wurtzite InSb in P6_3mc, No. 186, uniaxial [1-100] strain of -0.75%; DFT (LDA); average volume per atom 33.7 Å3/atom; vs experiment: unstrained InSb (F-43m): volume 33.98 Å³/atom (diffraction)
beta′-ZnAg in Pm-3m, No. 221; DFT-PBE; average volume per atom 16.1 Å3/atom; vs experiment: volume 15.72 Å³/atom (diffraction)
Hf3Ge2 in P4/mbm, No. 127; DFT-PBEsol; average volume per atom 18.3 Å3/atom
Nb2ZnSe6 in P4_2/mnm, No. 136; SevenNet-0 (machine-learned potential); average volume per atom 24.4 Å3/atom
ZrHfO4 in Cmmm; PET-OMAD-S (machine-learned potential); average volume per atom 12.5 Å3/atom
2H-WSSe in P6_3mc, No. 186; optB88-vdW; average volume per atom 19.8 Å3/atom
Mo6PtAl in Pm-3, +2% uniaxial strain along [001]; EAM (force field); average volume per atom 16.4 Å3/atom
Al4RhPt in P4/mmm, No. 123, uniaxial [100] strain of +3%; DFT-PBEsol; average volume per atom 17.3 Å3/atom
SnSrO3 in Imma, No. 74; rev-vdW-DF2; average volume per atom 13.9 Å3/atom; vs experiment: SnSrO3 (Pnma): volume 13.07 Å³/atom (diffraction)
corundum-type In2O3; DFT-r2SCAN; average volume per atom 12.8 Å3/atom; vs experiment: volume 12.61 Å³/atom (diffraction)
MoWN2 in Pmm2, No. 25, -2% (100) biaxial strain; MACE-MPA-0 (machine-learned potential); average volume per atom 9.6 Å3/atom
AlZr2 in I4/mcm, No. 140, +1% (001) biaxial strain; DFT-PBEsol; average volume per atom 20.5 Å3/atom
GdLiO2 in I4_1/amd, No. 141; DFT-PBEsol; average volume per atom 13.3 Å3/atom
ScGe2SbTe5 in P3m1, No. 156; rev-vdW-DF2; average volume per atom 29.2 Å3/atom
θ-Al2O3 in C2/m, at 5 GPa; PET-OMAD-S+D3(BJ) (machine-learned potential); average volume per atom 9.0 Å3/atom; vs experiment: Al2O3 (C2/m) at ambient pressure: volume 9.37 Å³/atom (diffraction)
NiFeSi2 in P2_1, No. 4; DFT-PBE; average volume per atom 11.1 Å3/atom